Computed values

ferroelectric LN (space group R3c) was studied in MACE-MPA-0 (machine-learned potential) (remark: without LO-TO splitting), where its top zone-centre optical mode equals 844 1/cm. In the lab, LiNbO3 (R-3) shows a highest zone-centre phonon of 738 cm⁻¹ (powder, Raman scattering).
tetragonal perovskite lead titanium oxide ((100) in-plane biaxial strain of -1.5%) was studied in GGA-PBEsol, where its lowest ω<sub>opt</sub>(Γ) (< 0 if imaginary) equals 77.22 1/cm.
Within GGA-PBEsol, Ti<sub>2</sub>ZrPb<sub>3</sub>O<sub>9</sub> (space group Pm) ([010] axis strained by -1.5%, remaining dimensions unchanged) (remark: doubtful) is found to have a m<sub>h</sub>* (harmonic average over directions) of 0.479 m_0.
Within WC, rocksalt scandium mononitride is found to have a cell volume per atom of 11.2 Å³ per atom. Experimentally, it has a volume of 11.39 Å³/atom (diffraction).
Ga<sub>5</sub>VTi (space group Pmc2<sub>1</sub>) ((010) in-plane biaxial strain of +1%) was studied in GGA-PBEsol, where its density of electronic states g(E) within roughly 0.4 eV on either side of the Fermi level equals 0.491 states/eV per atom.
In<sub>3</sub>HfN<sub>4</sub> (space group Pm-3m) was studied in GFN1-xTB (tight binding), where its cell volume per atom equals 14.6 Å³ per atom.
Hg<sub>5</sub>CdSe<sub>6</sub> (space group C2) was studied in DFT-LDA (remark: doubtful: it relaxed to a cell whose proportions differ from the given one's by over 8%), where its computed electronic band gap equals 0.33 eV.
TaSb<sub>2</sub>VO<sub>10</sub> (space group Amm2) ((010) in-plane biaxial strain of +1.5%) was studied in GGA-PBEsol, where its maximum distance from Sb to its first-shell neighbors equals 2.021 Å and its strain along the (010) plane normal equals -0.362 %.
ordered WGe<sub>0.8</sub>Si<sub>1.2</sub> (space group Cm) ((001) in-plane biaxial strain of +2%) was studied in GGA-PBEsol, where its computed electronic band gap equals 0.00 eV.
Within SevenNet-l3i5 (machine-learned potential), RuHfSi<sub>2</sub> (space group Pmma) is found to have a lowest ω<sub>opt</sub>(Γ) (< 0 if imaginary) of 20.82 1/cm.
Within PET-OMAD-S (machine-learned potential), Ba2ZrTiO6 (space group P4mm) (started as Cm) is found to have a cell volume per atom of 13.7 Å³ per atom.
Within r²SCAN, ordered Cd<sub>0.2</sub>Hg<sub>0.8</sub>S (space group Imm2) is found to have a polycrystalline shear modulus in the Voigt-Reuss-Hill approximation of 15.05 GPa, an aggregate Young's modulus Y (VRH) of 41.62 GPa, a Poisson's ratio (Voigt–Reuss–Hill average) of 0.382, a polycrystalline P-wave velocity of 3.394 km s⁻¹, a transverse wave speed c<sub>T</sub> in a polycrystalline solid of 1.481 km s⁻¹ and a θ<sub>D</sub> from elastic constants of 168.1 K.
Within PBE+D3(BJ), Ga<sub>5</sub>AlN<sub>6</sub> (space group P-6m2) is found to have an effective mass of electrons of 0.17 m_0.
Within GGA-PBEsol, Sn<sub>2</sub>InAu (space group P-3m1) is found to have a formation energy of -0.11 eV atom⁻¹.
ordered ScGa<sub>0.5</sub>Al<sub>0.5</sub>Se<sub>3</sub> (space group R3) was studied in GGA-PBEsol, where its m<sub>h</sub>* (harmonic average over directions) equals 0.327 m_0, its polycrystalline shear modulus in the Voigt-Reuss-Hill approximation equals 30.05 GPa, its aggregate Young's modulus Y (VRH) equals 75.69 GPa, its elastic stiffness coefficient c<sub>11</sub> equals 102.1 GPa and its elastic stiffness coefficient c<sub>12</sub> equals 37.52 GPa.
Bi<sub>3</sub>AlSc<sub>2</sub> (space group P-6m2) was studied in PET-OMat-S (machine-learned potential) (remark: doubtful: it relaxed to a cell whose proportions differ from the given one's by over 8%), where its cell volume per atom equals 28.3 Å³ per atom.